Computed values

At the PET-OMat-S (machine-learned potential) level, HfVO4 (Cmmm) (at 2 GPa) shows a volume of 11.4 Å³/atom.

At the PET-MAD-S 1.6+D3(BJ) (machine-learned potential) level, In4N3Cl3 (Cm) ((001) in-plane biaxial strain of +1%, no out-of-plane cell relaxation) shows an energy relative to the unstrained cell of 1.771 meV/atom and a mean in-plane stress, positive in tension of 1.329 GPa.

According to PET-OMat-S (machine-learned potential), Zn3SSeTe (P3m1) (remark: without LO-TO splitting) has a top optical phonon of 307 cm-1.

At the GGA-PBE level, CrMoN2 (R-3m) (on the lattice of TiMoN2) shows a net moment of 0.68 μB/atom.

According to HSE06 hybrid DFT, spinel cadmium chromium sulfide (magnetic moments reversed on every other (001) plane) has a net moment of 0.00 μB/atom. In the lab, CdCr2S4 (spinel, Fd-3m) shows a saturation moment per atom of 0.86 μB.

According to GGA-PBEsol, FePtPdNi (Pmmm) has a net moment of 1.16 μB/atom.

At the AM05 level, Y3AlN4 (P3m1) shows a computed band gap of 1.62 eV.

According to HSE06@PBE, B2 rubidium chloride (+1.2% isotropic strain within the (110) plane) has a computed band gap of 6.35 eV. When unstrained RbCl (Fm-3m) is measured, the band gap is 8.5 eV.